Calculated properties

crystal & symmetry & case & measured & functional & result \\
\hline
tetragonal Rb2LiSeI & P4/nmm, tetragonal & - & - & r2SCAN meta-GGA & theoretical density 3.56 g/cc; energy relative to the most stable decomposition products 59 meV/atom; cohesive energy 2.83 eV per atom \\
Tl2FeGaSe4 & I-42m & - & - & r2SCAN+rVV10 & cell volume per atom 25.6 Å3/atom \\
hexagonal TcRh3 & P6_3/mmc, hexagonal & - & - & DFT (PBEsol) & formation energy from the elements -0.08 eV per atom \\
ilmenite-type NiTiO3 & - & - & volume 10.08 Å³/atom (diffraction) & r2SCAN+U & cell volume per atom 10.3 Å3/atom \\
TlGaSn2Se6 & P1 & - & - & r2SCAN+rVV10 & magnetic moment 0.00 μ_B/atom \\
monoclinic NaAsS2 & P2_1, monoclinic & - & - & r2SCAN meta-GGA & formation energy from the elements -0.71 eV per atom \\
orthorhombic LaTaON2 & I2_12_12_1, orthorhombic & - & - & r2SCAN meta-GGA & high-frequency dielectric constant 9.37; minimum optical vibrational frequency -90 cm⁻¹; highest Γ-point phonon frequency including LO–TO splitting 975 cm⁻¹; refractive index for light polarised along the slowest principal axis 3.16; largest principal value of Z*(Ta) 9.78 e \\
trigonal AgNbCl6 & P312, trigonal & - & - & HSE06 hybrid DFT & computed direct gap Eg^dir 2.40 eV \\
monoclinic Mg(ClO2)2 & C2/m, monoclinic & - & - & r2SCAN+rVV10 & lowest Γ-point optical vibrational wavenumber -161 cm⁻¹; highest Γ-point phonon frequency including LO–TO splitting 946 cm⁻¹ \\
A-type La2O3 & - & - & band gap 6.0 eV & DD-r2SCANH with spin-orbit coupling & computed bandgap 6.05 eV \\
(NF4)(BF4) & P-43m & - & - & optB86b-vdW & magnetic moment 0.00 μ_B/atom \\
RbCl3 & Pnma & - & - & HSE06 hybrid DFT & cell volume per atom 32.3 Å3/atom \\
Bi2TeBr & R-3m & - & - & optB86b-vdW & magnetic moment 0.00 μ_B/atom \\
Ca3Rh(CN)3 & P63/m & - & - & HSE06 hybrid DFT & computed bandgap 1.29 eV \\
tetragonal CaCu2P2 & I4/mmm, tetragonal & element: Cu & - & r2SCAN, harmonic & softest optical mode frequency at the Γ point (r2SCAN, negative for an unstable mode) -65 cm⁻¹; maximum Γ-point phonon frequency ω_max (r²SCAN, no non-analytic term correction) 370 cm⁻¹; r2SCAN minimum phonon frequency ω_min over cell-doubling modes (< 0 if imaginary) 24 cm⁻¹; wavenumber of the largest imaginary mode at the r²SCAN level (written as negative, 0 if absent) -65 cm⁻¹; highest phonon frequency calculated with r2SCAN 370 cm⁻¹ \\
orthorhombic Rh4As & Cmmm, orthorhombic & - & - & r2SCAN, from the optical spectrum & Drude plasma energy ħω_p 4.26 eV \\